Calculated properties

| Formula | Space group | experiment | Theory | Average volume per atom [Å^3/atom] |
|---|---|---|---|---|
| HfTiY₂Zn₁₂ | No. 187 | - | PBEsol | 16.2 |
| copper zinc tin sulphide (Cu₂ZnSnS₄) | No. 39 | Cu2ZnSnS4 (I-4): volume = 20.02 Å³/atom (293 K, diffraction) | SevenNet-l3i5 (machine-learned potential) | 20.7 |
| CdHgOTe | No. 81 | - | r2SCAN | 24.6 |
| AuCu₂Pd₃Pt₂ | No. 12 | - | PBEsol | 14.3 |